Computed values

According to r2SCAN, 6R-CaSi$_2$ (R$\bar{3}$m) has a net magnetic moment μ of 0.00 μ_B/atom.
At the r2SCANh level, rock salt CsH shows an enthalpy of formation of -0.26 eV atom⁻¹. As measured, CsH (Fm-3m) has a formation enthalpy of -54.21 kJ/mol, or -0.2809 eV/atom (fcc).
According to r2SCAN, Y3Ta2Si3 (P63/mcm) has a volumetric mass density of 7.36 g/cc, an E$_{compound}$ − E$_{competing}$ phases of 136 meV/atom, a cohesive energy E$_c$ of 5.89 eV atom⁻¹ and a density of states at the Fermi level of 0.58 per eV per atom.
According to r2SCAN, Tm$_2$BC$_2$ (I4/mmm) has a volumetric mass density of 9.08 g/cc, an E$_{compound}$ − E$_{competing}$ phases of 6 meV/atom and a density of states at the Fermi level of 0.38 per eV per atom.
At the RPBE level, the (010) surface of W$_7$B$_2$ (Cmmm) (remark: on (010), nearest to B and W) shows an E$_a$(N$_2$(g) dissociative adsorption, RPBE) of 1.49 eV.
At the Quantum ESPRESSO (PBE, charged gate) level, H|Si2|F with 14×10¹² holes per cm² shows an applied gate bias of -1.19 V and a capacitance equivalent thickness of 1.73 nm.
According to golden rule with model ε(q) on k·p from HSE with spin-orbit coupling, exact exchange interpolated by composition, AlIn$_3$Sb$_4$ subjected to a strain of −2% has a log10 of the direct hole-hole-electron Auger recombination coefficient of -28.54 cm⁶/s.
According to HSE06, CsTlSnCl6 (F-43m) has a calculated minimum direct energy gap of 3.82 eV.
According to our DFT code (PBE), the +1.5% strained Pt$_3$Au/Ir(111) surface at 120 °C has an energy of the most favorable exchange with the second layer of 0.79 eV, a thermal desorption temperature of 401 K and a CO* coverage of 0.49 ML.
According to r2SCAN, HfO2: the (−111) surface of monoclinic HfO2 with 1 C, 1 O and 2 H added, structure 10c2cc has a ΔE vs. initial structure of -3.88 eV.
At the DFT code (PBEsol) level, Si: silicon with 2 Si removed, in charge state +1, structure d0893d shows a ΔE vs. initial structure of -1.22 eV.
At the HSE06 level, LiInGeO$_4$ (P4$_1$22) shows a calculated E$_{gap}$ of 4.08 eV.
According to RPBE, the (001) surface of PrZrGe (I4/mmm) has a RPBE molecular adsorption energy of NH$_3$ of -0.51 eV.
At the DFT code (r2SCAN) level, 10^16 cm⁻³ Cd-doped GaAs from growth at 850 °C and anion share 0.45 (remark: an upper limit) shows a log₁₀ of the concentration of compensating charges in cm⁻³ of 12.
According to HSE06, B20 RuGe (P2$_1$3) has a calculated E$_{gap}$ of 0.62 eV. Experimentally, it has a band gap of 0.15 eV (B20 cubic, ceramic, electrical resistivity).
According to r2SCAN, CsBiCo$_2$O$_6$ (R$\bar{3}$) has a mean atomic volume of 16.6 A^3/atom.
According to HSE (33% exact exchange) defect energies in mass action, a crystal of GaAs with zinc doping of 10^20.21 per cm³, thermally annealed at 475 °C following 1000 °C growth at anion share 0.73 under hydrogen at 10^−1 bar has a base-10 logarithm of the hole concentration per cm³ of 20.20 and a log₁₀ of the concentration of compensating charges in cm⁻³ of 18.56.
At the r2SCAN level, the (0001) surface of Mg$_2$Ni$_3$Si Laves phase (no spin) shows a surface energy σ of 1.95 J/m².
At the r2SCAN level, ZrGa3 (Pm-3m) (substrate: Fe(001)) shows a misfit strain for the best simple lattice match to Fe(001) of 0.9 %, an ε$_{misfit}$ on Fe(001) (best match with symmetry retained) of 0.9 %, a lattice mismatch strain with Fe(001) for the best simple match that retains symmetry of 0.9 % and a minimum matching area on Fe(001) within 2% lattice mismatch of 16 Å².
At the VASP (PBEsol with hybrid band edges) level, Cu2O, doped with 10^19.6 cm⁻³ Li, grown at 990 °C with anion share 0.45 and 10^0 bar of hydrogen, annealed at 900 °C (remark: hydrogen from H2 or its compound with the anion, whichever gives it the lower chemical potential) shows an acceptor level E$_A$ of 0.145 eV, a log₁₀ of the concentration of compensating charges in cm⁻³ of 19.37, a common logarithm of the solubility per cubic centimeter of 21.20 and a solute supersaturation Δμ of -0.402 eV.
According to PBE, the (0001) surface of PtBe (P6$_3$/mmc) has a surface energy σ of 1.83 J/m².
At the r2SCAN+rVV10 level, the (011) surface of SiSeS (I2$_1$2$_1$2$_1$) shows an IP of 6.29 eV.
At the r2SCAN level, the (001) surface of ThCr2Si2-type SrCo2Si2 (I4/mmm) (no spin) shows a vacuum work function of 1.72 eV.
At the HSE06 level, threefold vacancy beside Sn and Sr in HfO2, 5 nm on 2.6 nm of SiO2 shows a BE of 2.71 eV.
According to DD-r2SCANH with spin-orbit coupling, WZ AlAs has an offset of the lowest direct gap above the band gap computed with DD-r²SCANH of 0.21 eV.
According to HSE06, příbramite (CuSbSe$_2$) (Pnma) has a calculated minimum direct energy gap of 0.99 eV.
According to r2SCAN+rVV10, LiBiO$_3$ (C2/m) has a volumetric mass density of 6.89 g/cc, an E$_{compound}$ − E$_{competing}$ phases of 69 meV/atom and a cohesive energy E$_c$ of 3.87 eV atom⁻¹.
At the PBE level, the (101) surface of RePt (Pmma) shows a vacuum work function of 4.65 eV.
According to r2SCAN, O'-form P$_2$O$_5$ has a mean atomic volume of 11.7 A^3/atom. In experiments on it, the volume is 11.50 Å³/atom (233 K, diffraction).
At the r2SCAN+rVV10 level, CsAu$_3$Ga$_2$Sb$_2$ (P$\bar{4}$m2) shows a mean atomic volume of 26.5 A^3/atom.
At the VASP (PBEsol) level, GaP, doped with 10^18.8 cm⁻³ Be, grown at 900 °C with anion share 0.4 shows a base-10 logarithm of the hole concentration per cm³ of 18.80, a common logarithm of the solubility per cubic centimeter of 20.44 and a solute supersaturation Δμ of -0.769 eV.
According to r2SCAN, Na7AuSc6O14 (P-1) has a mean atomic volume of 11.9 A^3/atom.